K₂Na₂OSe (space group P4mm), (100)-plane biaxial strain: +1.6% by DFT (PBEsol) => energy relative to the unstrained structure 2.114 meV atom⁻¹, average in-plane normal stress (+ tensile, − compressive) 0.922 GPa
ScCuSe₂ (space group P4̄2₁m) by HSE06 hybrid DFT => theoretical energy band gap 1.61 eV
WVS₃Se (space group P3m1), +1.5% biaxial (0001) strain at constant perpendicular cell length by HSE06+D3(BJ) => electronic density of states near the Fermi level (within about 0.2 eV) 0.065 states/eV per atom, spin polarization ratio near the Fermi energy 56.71 %, maximum site-projected spin moment 1.108 μ_B, energy relative to the unstrained structure 5.370 meV atom⁻¹, average in-plane normal stress (+ tensile, − compressive) 3.478 GPa
Zn₄SSe₂Te (space group I4̄2m) by DFT (PBEsol) (remark: doubtful) => low-frequency dielectric constant 10.5
Cs6OTeS (space group P3m1) by HSE06+BSE => binding energy of the lowest zero-momentum exciton 0.658 eV
ZnAgGaSe₂S (space group P1) by GW (G0W0 from r2SCAN) => theoretical energy band gap 1.45 eV
SrRh₂SiAs (space group I4mm) by r2SCAN meta-GGA => bulk resistivity at room temperature 49.5 uOhm cm
Mo3Ir (space group Pm-3n) by PET-OMAD-S (machine-learned potential) => bulk modulus B 281 GPa
CuAu-ordered GaAlN2 (space group P-4m2), at 8 GPa by DFT (PBEsol) => lowest optical phonon frequency at Γ (imaginary shown as negative) 252.8 1/cm, average κL at 300 K 166.6 W/(m K), phonon thermal conductivity perpendicular to the c-axis at 300 K 182.1 W/(m K), κL along the c axis at 300 K 135.6 W/(m K), isotopically pure lattice thermal conductivity κ_pure at 300 K, averaged over x, y and z 181.5 W/(m K)
Nb₅Fe (space group P4/mmm) by MACE-MPA-0 (machine-learned potential) => V/N 17.0 Å^3/atom
YVN2 (space group R-3m) by HSE06 hybrid DFT => V/N 11.0 Å^3/atom
Li2CrOF5 (space group Cm), on the lattice of Li2MoOF5 by r2SCAN meta-GGA (remark: without LO-TO splitting) => ω_max(Γ) 993 1/cm
SrBi₂ZrO₆ (space group R3), 4 GPa by AM05 => V/N 15.0 Å^3/atom
half-Heusler HfRhAs by DFT (PBEsol) => elastic constant C44 72.98 GPa, polycrystalline Poisson's ratio ν (Hill average) 0.338, longitudinal wave velocity of the polycrystalline aggregate 4.784 km/s, polycrystalline shear wave velocity 2.369 km/s, θD from elastic constants 300.8 K
Cu3Au-type TiPt₃, 8 GPa by r2SCAN+rVV10 => electronic density of states near the Fermi level (within about 0.2 eV) 0.351 states/eV per atom, avg. Fermi velocity vF 2.933 10⁵ m/s
IrCu (space group I4₁/amd) by PET-OMat-S (machine-learned potential) => V/N 13.3 Å^3/atom
Ga₂Te₅ (space group I4/m) by DFT (PBEsol) (remark: without LO-TO splitting) => ω_max(Γ) 227 1/cm
InGaAlP₃ (space group Cmc2₁) by DFT (PBEsol) => CBM effective mass 0.21 m_e
NaYRuH₆ (space group F4̄3m), (111)-plane biaxial strain: -1.6% by PET-OMAD-S (machine-learned potential) => V/N 9.1 Å^3/atom
Ba2Ni3S5 (space group Cmmm) by LDA+SOC => electronic density of states near the Fermi level (within about 0.2 eV) 1.036 states/eV per atom, maximum site-projected spin moment 0.322 μ_B, maximum absolute site-resolved orbital moment m_orb 0.051 μ_B
Cd₂Sn₂SSe₂Te (space group Pmm2) by r2SCAN+SOC => V/N 25.8 Å^3/atom
α-PtO₂ (space group P3̄m1) by rVV10 => theoretical energy band gap 1.21 eV [observed: PtO2 (P-3m1): band gap 1.8 eV (nanostructure, quoted from Jin et al.)]
GeSn₆C (space group P3m1), +2.4% biaxial (0001) strain at constant perpendicular cell length by PET-MAD-S 1.6 (machine-learned potential) => energy relative to the unstrained structure 9.833 meV atom⁻¹, average in-plane normal stress (+ tensile, − compressive) 2.197 GPa
RbIrTe₂ (space group P6₃/mmc) by r2SCAN meta-GGA => calculated density 7.492 g/cm^3, mean distance to the closest neighbouring atom 2.933 angstrom, unit-cell edge length a 4.129 angstrom, c-axis length 16.00 angstrom, mean bond length between the Rb site and its 6 nearest neighbours 3.617 angstrom